| crystal | space group | case | theory | remark | result | experimental value |
|---|---|---|---|---|---|---|
| CuAl4MnSe8 | R3m | - | DFT (r2SCAN) | - | average volume per atom 21.0 A^3/atom | - |
| Ge6Se5Te | C2/m | -2% biaxial strain in the (010) plane | DFT-PBEsol | - | average volume per atom 21.5 A^3/atom | - |
| hexagonal SrNiO3 | P63/mmc | at 9 GPa | G0W0+BSE | doubtful: the differences between the cells may be largely numerical noise or rounding | threshold energy for strong absorption (10 per micrometer) 3.292 eV | - |
| Bi2OS2 | P4/nmm | -2.25% biaxial strain in the (001) plane | DD-PBE0 | - | calculated band gap 1.22 eV | unstrained Bi2OS2 (tetragonal layered, CeOBiS2 type, P4/nmm): band gap 0.99 eV (powder, diffuse reflectance) |
| SO3 (sulfur(VI) oxide) | P21/c | +2% biaxial strain in the (001) plane | HSE06+D3(BJ) | - | calculated lowest direct bandgap 7.511 eV; median of the energy distribution of optical transitions 13.12 eV | - |
| Fe3N8 | R-3m | spins up-up-down | DFT-PBEsol | - | max. atomic spin moment ms 0.952 Bohr magnetons; ΔE vs. the FM-start solution 51.93 meV per Fe atom; density of electronic states g(E) within roughly 0.4 eV on either side of the Fermi level 0.790 states/eV per atom; spin polarization near the Fermi level -20.33 % | - |
| W7O6F30 | R-3 | - | rVV10 | - | E_form -2.70 eV/atom | - |
| Sr3Fe2O4Br2 | I4/mmm | on the lattice of Sr3Fe2O4Cl2 | hybrid DFT (HSE06) | doubtful: the run may have ended in a false, metastable or unconverged electronic or spin state | calculated band gap 0.00 eV | - |
| CeRuCr | Imma | - | DFT-PBEsol | not the ground state; doubtful | density of electronic states g(E) within roughly 0.2 eV on either side of the Fermi level 1.426 states/eV per atom | - |
| LiZn2ScO4 | I-42m | - | LDA+U | - | average volume per atom 11.5 A^3/atom | - |
| Mg2ZnAl | Pm | - | DFT (r2SCAN) | - | a-axis lattice constant 3.175 Å; cell length b 4.361 Å; cell length c 5.565 Å; density ρ 3.162 g/cm^3; average nearest-neighbor distance 2.728 Å | - |
| Pd2TeSeS2 | P1 | +1% biaxial strain in the (001) plane | hybrid DFT (HSE06) | - | calculated lowest direct bandgap 1.291 eV | - |